Simulation summary

Crystal	Space group	Case	Theory	Remark	Result	measured
ordered AlAs0.25Sb0.75	No. 115	-2% uniaxial deformation along [100]	RS-DDH	-	calculated band gap E_g 1.3 eV	-
BaMgAl	No. 139	+1% uniaxial deformation along [110]	DFT (r2SCAN)	-	avg. transverse strain ε_T -0.247 %	-
AuSCl	P-1	-	optB86b-vdW	-	cell volume per atom 24 A^3/atom	-
In6P5As	No. 115	-	B3PW91	-	calculated E_g (direct) 1.447 eV	-
Ti2WGe2Si4	C222	-	BEEF-vdW	-	density of electronic states g(E) within roughly 0.2 eV on either side of the Fermi level 0.301 states/eV per atom	-
ZrIrLiAl	No. 216	with the lattice vectors of ZrIrCuAl	hybrid DFT (HSE06)	without LO-TO splitting	highest phonon wavenumber at q = 0 (without LO–TO splitting) 428 cm⁻¹	-
Mg3PtZn3Ge2	No. 189	-	HISS	-	calculated band gap E_g 0.0 eV	-
PdAuAgIn	No. 131	-	SevenNet-0 (machine-learned potential)	-	compression modulus 114 GPa	-
CdHg3Te2Se2	No. 5	-	DFT-PBEsol	-	S-wave velocity of the polycrystalline material 1.384 km s⁻¹; θ_D from elastic constants 147.0 K	-
yttrium orthoniobate	No. 216	-	hybrid DFT (HSE06)	doubtful	m_h* (harmonic average over directions) 2.271 m_0	-
gallium orthovanadate	No. 82	-	DFT (LDA)	-	E_f -2.4 eV/atom	-
CuFe	No. 65	-	DFT-PBEsol	-	density of electronic states g(E) within roughly 0.2 eV on either side of the Fermi level 0.815 states/eV per atom; degree of spin polarisation around E_F -56.39 %; maximum atom-resolved spin moment 2.457 μ_B	Fe0.5Cu0.5 (alloy, Fm-3m): ordered moment = 2.35 μB (for Fe, low-temperature saturation magnetization)
HfThF8	No. 119	-	PET-MAD-S 1.6 (machine-learned potential)	-	E_f -4.2 eV/atom	-
NiB	P63/mmc	-	DFT-PBEsol	-	ab-plane electron-phonon resistivity at 300 K 15.53 μΩ-cm; phonon-limited resistivity along the c axis at 300 K 17.33 μΩ-cm; e-ph coupling constant 0.480; electron mean free path λ (300 K) 4.873 nm	NiB (Cmcm): resistivity = 50 μΩ cm (295 K)
Ag2TlBSe4	I-4	-	DFT-PBEsol	-	lowest ω_opt(Γ) (< 0 if imaginary) 18.55 cm⁻¹	-
CrGe2	No. 180	-	CHGNet 0.3.0 (machine-learned potential)	without LO-TO splitting	highest phonon wavenumber at q = 0 (without LO–TO splitting) 215 cm⁻¹	-
Ti4PAsBiSb	P2/m	-1.5% biaxial strain in the (001) plane	DFT (r2SCAN)	-	density of electronic states g(E) within roughly 0.2 eV on either side of the Fermi level 0.639 states/eV per atom; elastic strain energy 4.371 meV per atom; mean in-plane stress (negative in compression) -2.454 GPa	-
YHf2N3	No. 164	+1% uniaxial deformation along [0001]	r2SCAN+D3(BJ)-ATM	-	density of electronic states g(E) within roughly 0.2 eV on either side of the Fermi level 0.241 states/eV per atom; elastic strain energy 1.469 meV per atom; uniaxial stress (tension positive) 3.801 GPa	-
CuPN2	No. 122	under uniaxial strain of +2.25% in the [110] direction, other dimensions fixed	PET-OMat-S (machine-learned potential)	-	elastic strain energy 4.426 meV per atom; uniaxial stress (tension positive) 6.288 GPa	-
GaInAsBi	No. 156	with the lattice vectors of GaInAsSb	DFT-PBEsol	-	lowest ω_opt(Γ) (< 0 if imaginary) 13.96 cm⁻¹	-
AlIn3GeO8	No. 8	-	MACE-MPA-0+D3(BJ) (machine-learned potential)	without LO-TO splitting	highest phonon wavenumber at q = 0 (without LO–TO splitting) 725 cm⁻¹	-
CaYZn	No. 107	-	SevenNet-l3i5 (machine-learned potential)	-	lowest ω_opt(Γ) (< 0 if imaginary) 96.34 cm⁻¹	-
V4FeMo3	No. 69	-	hybrid DFT (HSE06)	-	density of electronic states g(E) within roughly 0.2 eV on either side of the Fermi level 0.481 states/eV per atom; Voigt–Reuss–Hill shear modulus 100.6 GPa; modulus of elasticity (Hill average) 265.9 GPa; VRH Poisson's ratio 0.322; longitudinal acoustic velocity (polycrystalline average) 6.748 km s⁻¹; S-wave velocity of the polycrystalline material 3.456 km s⁻¹	-
Os4Al3Si	No. 123	-	PET-OMat-S (machine-learned potential)	-	lowest ω_opt(Γ) (< 0 if imaginary) 67.56 cm⁻¹	-
Ga2Al5As4Sb3	No. 160	-	LC-ωPBE	-	calculated band gap E_g 4.9 eV	-
NiPt2B3	No. 12	-	PET-OMat-S (machine-learned potential)	-	Voigt–Reuss–Hill shear modulus 56.69 GPa; modulus of elasticity (Hill average) 154.1 GPa; maximum phonon frequency at Γ (simulation cell) 717.0 cm⁻¹; mixing enthalpy with respect to R-3m PtB and R-3m NiB 12.92 meV per atom; VRH Poisson's ratio 0.359; longitudinal acoustic velocity (polycrystalline average) 4.587 km s⁻¹	-
Sc2PdAg	No. 225	-	DFT (r2SCAN)	without LO-TO splitting	highest phonon wavenumber at q = 0 (without LO–TO splitting) 229 cm⁻¹	-
Y3Zr2N4	P-3m1	-	LDA (VWN)+SOC	-	calculated band gap E_g 0.0 eV	-
CoAuNi	I4mm	-	EAM (force field)	-	single-crystal elastic constant C44 79.15 GPa; VRH Poisson's ratio 0.383; longitudinal acoustic velocity (polycrystalline average) 3.887 km s⁻¹; S-wave velocity of the polycrystalline material 1.690 km s⁻¹; θ_D from elastic constants 241.5 K	-
PdGeTe	No. 216	-	DFT-PBEsol	without LO-TO splitting	highest phonon wavenumber at q = 0 (without LO–TO splitting) 137 cm⁻¹	-
BaCuAlSi2	No. 119	-	SG4	-	cell volume per atom 19 A^3/atom	-
TiTa5C6	No. 164	-	DFT (r2SCAN)	-	cell volume per atom 11 A^3/atom	-